DFT results

[r²SCAN] intermetallic Cu₂AuBi (F-43m, no. 216): theoretical VBM–CBM gap = 0.00 eV
[HSE] cesium thallium titanium bromide (CsTlTiBr₆) (P3m1, no. 156): theoretical VBM–CBM gap = 2.68 eV
[LDA (VWN)] neodymium cuprate (Nd₂CuO₄) (I4/mmm, no. 139): theoretical VBM–CBM gap = 0.00 eV
[PET-OMAD-S (machine-learned potential)] cubic magnesium stannide, +1.5% shear strain between [001] and [110]: minimum optical phonon frequency ω_min at the Γ point (imaginary modes negative) = 182.8 cm-1
[GGA-PBE] palladium nickel arsenide (PdNiAs) (P-62m, no. 189), +2.4% uniaxial strain along [11-20]: volume = 14.2 Å³/atom
[r²SCAN] spinel Y2CdS4 (Fd-3m), +1% biaxial strain in the (001) plane, other dimensions held: minimum optical phonon frequency ω_min at the Γ point (imaginary modes negative) = 62.25 cm-1, orientationally averaged electronic relative permittivity εr,∞ = 5.488, static refractive index n(0) averaged over directions = 2.343
[PET-OMAD-S (machine-learned potential)] O6 Si2 Sn1 (C222, no. 21): volume = 16.2 Å³/atom
[PET-OMat-S (machine-learned potential)] intermetallic ZrCuPb₂ (P4/nmm, no. 129) (remark: without LO-TO splitting): highest phonon wavenumber at q = 0 (without LO–TO splitting) = 156 cm-1
[GGA-PBEsol] KGaSTe (R3m): volume = 33.8 Å³/atom
[PET-OMat-S (machine-learned potential)] As2 Ga2 In1 Sb1 (Cm, no. 8): B0 = 50 GPa
[GGA-PBEsol] CuInTe2 (P3m1): GH = 15.02 GPa, E_Hill = 40.66 GPa, elastic modulus C11 = 68.15 GPa, elastic modulus C12 = 39.80 GPa, elastic modulus C13 = 27.45 GPa, elastic modulus C33 = 92.14 GPa [measured: CuInTe2 (chalcopyrite, I-42d): Young's modulus 64 GPa (ultrasound)]
[rigid-ion Morse (force field)] ordered Sn₀.₅Ge₀.₅O₂ (Cmmm, no. 65), +1.5% uniaxial strain along [100], other dimensions held: minimum optical phonon frequency ω_min at the Γ point (imaginary modes negative) = 167.9 cm-1
[r²SCAN] aluminium niobate (AlNbO₄) (Pbcn, no. 60), +2.4% biaxial strain in the (001) plane: εs = 122.0 [measured: unstrained AlNbO4 (C2/m): static permittivity 12 (ceramic, at microwave frequency)]
[LDA] ordered YSc₀.₅Ga₀.₅N₂ (R-3m, no. 166): εs = 54.9
[PET-OMAD-S (machine-learned potential)] C1 N2 V1 Zr2 (P3m1, no. 156) (remark: without LO-TO splitting): highest phonon wavenumber at q = 0 (without LO–TO splitting) = 630 cm-1
[PW91] intermetallic TiWTa₂ (C2/m, no. 12), C2/m order with 67% unlike pairs (remark: doubtful: it includes the strain energy of another functional's geometry): energy measured from that of the C2/m ordering with an unlike-pair fraction of 44% = -8.535 meV per atom
[LDA (VWN)] Sc5GaN6 (C2/m), on the lattice of Sc5InN6: theoretical lowest direct band-gap energy E_dir = 0.446 eV
[PET-OMAD-S (machine-learned potential)] lanthanum rhodium arsenide (LaRh₂As₂) (P4/nmm, no. 129), +0.75% biaxial strain in the (001) plane: volume = 18.4 Å³/atom
[PBEsol0] TiZrO4 (Cmmm), on the lattice of HfZrO4: theoretical VBM–CBM gap = 4.10 eV [measured: unstrained TiZrO4 (alloy, Pbcn): band gap 3.65 eV (diffuse reflectance at room temperature)]
[LDA] ordered Mg₀.₂₅Zn₀.₇₅S₀.₂₅Se₀.₇₅ (Pm, no. 6), +2% biaxial strain in the (001) plane: theoretical VBM–CBM gap = 1.48 eV
[PBE+D3(BJ)] ordered W₀.₅Mo₀.₅S₂ (P-6m2, no. 187), -3% biaxial strain in the (0001) plane: volume = 16.5 Å³/atom
[GGA-PBEsol] ordered Sn₀.₅Ge₀.₅ (Imm2, no. 44): E_f = 0.05 eV atom⁻¹
[LDA] Se1 Te2 Zn3 (Imm2, no. 44) (remark: doubtful: it includes the strain energy of another functional's geometry): E_f = -0.44 eV atom⁻¹
[LDA] PbHgS2 (R-3m), at 4 GPa (remark: without LO-TO splitting): highest phonon wavenumber at q = 0 (without LO–TO splitting) = 259 cm-1
[GGA-PBEsol] intermetallic Mo₂RhPt (Pmm2, no. 25), +1.6% biaxial strain in the (100) plane: D(E) averaged from about 0.2 eV below to about 0.2 eV above EF = 0.919 states/eV per atom, total energy per atom referenced to zero strain = 9.060 meV per atom, mean biaxial stress (tension positive) = 6.066 GPa
[LDA] tin rhenium selenide (SnReSe₄) (P2/m, no. 10): D(E) averaged from about 0.2 eV below to about 0.2 eV above EF = 0.818 states/eV per atom, spin polarisation in the vicinity of the Fermi level = 5.95 %, highest spin magnetic moment among all atomic sites = 0.163 μ_B
[GGA-PBE] MgZnO2 (P3m1), -3% uniaxial strain along [0001], other dimensions held: minimum optical phonon frequency ω_min at the Γ point (imaginary modes negative) = 132.0 cm-1, orientationally averaged electronic relative permittivity εr,∞ = 3.736
[GGA-PBEsol] CSi3 (P-4m2): D(E) averaged from about 0.2 eV below to about 0.2 eV above EF = 0.152 states/eV per atom, average band velocity magnitude at EF = 4.044 10⁵ m/s
[GGA-PBEsol] O10 P2 Ta1 V1 (Amm2, no. 38): volume = 13.0 Å³/atom
[SevenNet-0 (machine-learned potential)] intermetallic LuPtBi (P4₂/mmc, no. 131): B0 = 94 GPa
[GGA-PBE] tantalum titanium tungsten nitride (Ta₃Ti₂WN₆) (P3, no. 143), -1.2% biaxial strain in the (0001) plane: unit cell dimension a = 5.112 Å, unit cell dimension c = 5.783 Å, crystal density = 11.50 g cm⁻³, mean NN distance = 2.034 Å, shortest center-to-vertex distance in the Ta coordination polyhedron = 2.135 Å, longest Ta bond length in the first coordination shell = 2.160 Å
[PET-OMat-S (machine-learned potential)] Ni7Al2Ga2 (P-6m2), -2% biaxial strain in the (0001) plane: total energy per atom referenced to zero strain = 11.77 meV per atom, mean biaxial stress (tension positive) = -7.856 GPa